Computed values

With DFT-r2SCAN, we obtain for Cd2SnSSe2 in I4mm (remark: doubtful) a density of states N(E) averaged over approximately EF ± 0.2 eV of 0.119 states/eV per atom.

With DFT-PBEsol, we obtain for CaGa2 in R-3m, No. 166 a lowest Γ-point phonon frequency excluding acoustic modes (imaginary reported as negative) of 130.0 cm^-1.

With DFT-PBEsol, we obtain for half-Heusler niobium iron antimonide (P = 3 GPa) a lattice parameter a of 5.857 Å, a mass density of 8.943 g/cm3, an average distance from each atom to its closest neighbor of 2.536 Å, a shortest center-to-vertex distance in the Sb coordination polyhedron of 2.536 Å, a distance from Sb to its farthest first-shell neighbor of 2.536 Å and a volumetric change of -1.549 %. In experiments on NbFeSb (F-43m) at ambient pressure, a = 5.956 Å (300 K, powder XRD).

Calculations on NbVFe2Sb2 in P-4m2, No. 115 with DFT (LDA) yield a mixing energy relative to NbFeSb and VFeSb in the F-43m structure of 15.11 meV atom⁻¹.

Calculations on MgZn3F8 in Immm, No. 71 with DFT-PBEsol yield a mass density of 4.492 g/cm3, an average distance from each atom to its closest neighbor of 2.007 Å, a lattice parameter a of 6.238 Å, a lattice parameter b of 6.637 Å, a unit cell dimension c of 6.650 Å and a mean Mg–neighbor distance (6 nearest neighbors) of 1.999 Å.

With DFT-PBEsol, we obtain for WMoC in R3m a theoretical Eg of 0.00 eV.

With DFT-PBEsol, we obtain for InMgBi in P4/nmm, No. 129 a mean atomic volume of 27.9 Å3/atom.

With GLLB-SC, we obtain for beta-trilithium antimonide (+1.8% shear deformation between [001] and [110]) a theoretical Eg of 1.58 eV. As measured, unstrained Li3Sb (β, Fm-3m) has a band gap of 1.25 eV.